DFT results

Calculations on VNiSi (F-43m) with r2SCAN meta-GGA yield a magnetic moment of 0.33 μB per atom.
With WC, we obtain for BiSbAs2O10 (P-1, triclinic) (-2% biaxial strain in the (100) plane) an energy relative to the unstrained cell of 3.849 meV/atom and a mean in-plane stress, positive in tension of -2.184 GPa.
Calculations on Li6NBr3 (I4/m, tetragonal) (started as I4/m) with DFT (PBE) yield a lattice constant a of 6.354 Å, a lattice constant c of 8.919 Å, a density of 2.724 g/cm³, a mean distance to the nearest neighbour of 2.148 Å and a shortest distance from Li to another atom of 1.904 Å.
With DFT (PBEsol), we obtain for AgAuSc2O4 (P-6m2) an elastic constant C13 of 104.1 GPa, an elastic constant C33 of 369.0 GPa and an elastic constant C44 of 15.39 GPa.
With DFT (PBE), we obtain for berlinite AlPO4 (P3121, trigonal) (+2% biaxial strain in the (0001) plane) (remark: doubtful) a hole mass (harmonic mean over directions) of 3.865 m_e.
With MACE-MPA-0 (machine-learned potential), we obtain for Ga2InLuO6 (P-3m1, trigonal) a bulk modulus of 167 GPa.
Calculations on TaSi5C6 (P3m1, trigonal) (-2.4% biaxial strain in the (11-20) plane) with DFT (PBEsol) yield a volume of 10.6 Å³ per atom.
With DFT-LDA, we obtain for PtHfS4 (P2/m, monoclinic) a bulk modulus of 49 GPa.
As measured, ZnGeN2 (Pna21) has a highest zone-centre phonon of 785.9 cm⁻¹ (single crystal, polarized micro-Raman). Calculations on ZnGeN2 (R3m) with DFT (PBEsol) (remark: without LO-TO splitting) yield a highest zone-center phonon of 765 cm⁻¹.
In the lab, unstrained NiKF3 (cubic perovskite, Pm-3m) shows a band gap of 6.2 eV (approximate value). With HSE06 hybrid DFT, we obtain for cubic perovskite NiKF3 (Pm-3m, cubic) (+3% biaxial strain in the (001) plane, other dimensions held) a calculated band gap of 6.09 eV.
With PET-OMat-S (machine-learned potential), we obtain for CdScSi (P-6m2, hexagonal) a bulk modulus of 72 GPa.
Experimentally, unstrained PbS (rocksalt, Fm-3m) has a smallest direct gap of 0.41 eV (300 K). Calculations on galena (PbS) (Fm-3m) (+1.2% uniaxial strain along [111]) with DFT-LDA yield a calculated smallest direct gap of 0.360 eV.